{"compound": "CuGaSeS", "space_group": "Cc, No. 9", "method": "MS-B86bl", "ΔEf [eV atom⁻¹]": -0.44}
{"compound": "ZrTiRu2N4", "space_group": "Pmmm, No. 47", "method": "SevenNet-l3i5 (machine-learned potential)", "ΔEf [eV atom⁻¹]": -0.48}
{"compound": "HfZr2N4", "space_group": "Cm", "method": "PBEsol", "ΔEf [eV atom⁻¹]": -1.69}
{"compound": "SrPt2B2C", "space_group": "I4/mmm, No. 139", "method": "r2SCAN", "ΔEf [eV atom⁻¹]": -0.58}
{"compound": "In6P4SbAs", "space_group": "Cm", "method": "HSE06", "ΔEf [eV atom⁻¹]": -0.29}
{"compound": "Cd2Zn5O7", "space_group": "R3m", "method": "LDA", "remark": "doubtful: it includes the strain energy of another functional's geometry", "ΔEf [eV atom⁻¹]": -1.53}
{"compound": "Pt6SnSb", "space_group": "Fm-3m", "method": "PBEsol", "ΔEf [eV atom⁻¹]": -0.26}
{"compound": "SnSi5", "space_group": "P3m1, No. 156", "method": "HSE06", "remark": "doubtful: it includes the strain energy of another functional's geometry", "ΔEf [eV atom⁻¹]": 0.11}
{"compound": "Cd6HgSe3Te4", "space_group": "R3m, No. 160", "method": "LDA", "remark": "doubtful: it includes the strain energy of another functional's geometry", "ΔEf [eV atom⁻¹]": -0.37}
{"compound": "Pt6Zn2N", "space_group": "Fm-3m, No. 225", "method": "r2SCAN+rVV10", "ΔEf [eV atom⁻¹]": 0.02}
{"compound": "La2Ag3Cu", "space_group": "Cm, No. 8", "method": "r2SCAN+SOC", "ΔEf [eV atom⁻¹]": -0.26}
{"compound": "TeOBr2", "space_group": "Pca21", "method": "HSE06+D3(BJ)", "remark": "doubtful: it relaxed to a cell whose proportions differ from the given one's by over 8%", "ΔEf [eV atom⁻¹]": -0.68}
{"compound": "CsBrF6 (caesium hexafluorobromate)", "space_group": "R-3m, No. 166", "method": "HSE06", "ΔEf [eV atom⁻¹]": -1.45}
{"compound": "Ti2Mn3Fe", "space_group": "R-3m, No. 166", "method": "RPA@PBEsol", "remark": "doubtful: it includes the strain energy of another functional's geometry", "ΔEf [eV atom⁻¹]": -0.21}
{"compound": "NaOsF6", "space_group": "R-3m, No. 166", "method": "HSE06", "ΔEf [eV atom⁻¹]": -2.19}
{"compound": "BaZrAs2O8", "space_group": "C2/m, No. 12", "method": "SevenNet-0 (machine-learned potential)", "ΔEf [eV atom⁻¹]": -2.20}
{"compound": "InGa2Ge", "space_group": "Pmmm, No. 47", "method": "SevenNet-l3i5 (machine-learned potential)", "ΔEf [eV atom⁻¹]": 0.11}
{"compound": "Cr3MnSn2", "space_group": "P4mm, No. 99", "method": "vdW-DF2", "ΔEf [eV atom⁻¹]": 0.51}
{"compound": "PtIr3Ge2Si2", "space_group": "Amm2, No. 38", "method": "PBEsol", "ΔEf [eV atom⁻¹]": -0.37}
{"compound": "VW3", "space_group": "Fm-3m, No. 225", "method": "SOGGA", "ΔEf [eV atom⁻¹]": -0.09}
{"compound": "Mg2LiCuV2O8", "space_group": "Amm2", "method": "r2SCAN+D3(BJ)-ATM", "ΔEf [eV atom⁻¹]": -2.52}
{"compound": "ZrNbAl", "space_group": "P63/mmc, No. 194", "method": "TM", "ΔEf [eV atom⁻¹]": -0.33}
{"compound": "NaAlVO4", "space_group": "I-4", "method": "r2SCAN", "ΔEf [eV atom⁻¹]": -2.65}
{"compound": "HfTaB4", "space_group": "P6/mmm, No. 191", "method": "revTPSS", "ΔEf [eV atom⁻¹]": -0.94}
{"compound": "CGe2Si2", "space_group": "Imm2, No. 44", "method": "r2SCAN", "ΔEf [eV atom⁻¹]": 0.36}
{"compound": "NbTiN2", "space_group": "Pmc21, No. 26", "method": "PBEsol", "ΔEf [eV atom⁻¹]": -1.44}
{"compound": "LaMnFeSi2", "space_group": "I-4m2, No. 119", "method": "r2SCAN", "ΔEf [eV atom⁻¹]": -0.52}
{"compound": "Cu2ZnSnSeS3", "space_group": "Cm, No. 8", "method": "mBEEF", "remark": "doubtful: it includes the strain energy of another functional's geometry", "ΔEf [eV atom⁻¹]": -0.46}
{"compound": "W2MoSi", "space_group": "P42/mmc", "method": "LDA", "remark": "doubtful: it includes the strain energy of another functional's geometry", "ΔEf [eV atom⁻¹]": -0.18}
{"compound": "YCu", "space_group": "P63/mmc", "method": "LDA", "remark": "doubtful: it includes the strain energy of another functional's geometry", "ΔEf [eV atom⁻¹]": -0.06, "experiment": "YCu (Pm-3m): formation enthalpy = -39 kJ/mol"}
{"compound": "CaCuRuGe2", "space_group": "I-4m2", "method": "GAM", "ΔEf [eV atom⁻¹]": -0.09}
{"compound": "CdZnSi2Sb4", "space_group": "I-4, No. 82", "method": "SevenNet-l3i5 (machine-learned potential)", "ΔEf [eV atom⁻¹]": 0.04}